Q: What does PBEsol give for rhombohedral Ni2Cu3 [R-3m, #166]?
A: The DOS near E_F (about ±0.2 eV) is 0.929 states/eV per atom, the spin polarization ratio near the Fermi energy is -50.94 % and the largest local spin magnetic moment μ_spin is 0.350 μB.

Q: What does r2SCAN give for trigonal Ag3In [P-3m1, #164] (+1.2% biaxial strain in the (0001) plane)?
A: The DOS near E_F (about ±0.2 eV) is 0.263 states/eV per atom, the ⟨v_F⟩ is 11.93 10⁵ m/s, the elastic strain energy is 2.401 meV per atom and the direction-averaged in-plane stress σ_ip (positive for tension) is 1.588 GPa.

Q: What does r2SCAN+D4 give for AgIn [P4/mmm]?
A: The volume per atom is 20.1 Å³/atom.

In experiments on ZrGeO4 (I41/a), the bulk modulus is 238 GPa (high-pressure angle-dispersive powder X-ray diffraction).
Q: What does LDA give for ZrGeO4 [I-4m2]?
A: The B_0 is 192 GPa.

Task: estimate the PBE0 result for orthorhombic MnNiF4 [Cmmm, #65].
Answer: calculated band gap 4.92 eV

Task: estimate the PET-OMAD-S (machine-learned potential) result for GaAlNAs [P3m1].
Answer: volume per atom 16.3 Å³/atom

Task: estimate the PBE result for tetragonal CaLa2Cu2O6 [I4/mmm, #139].
Answer: formation energy -2.35 eV/atom

Task: estimate the PBE+U result for monoclinic Rb2K2Mn2O5 [P2_1/c, #14].
Answer: formation energy -1.72 eV/atom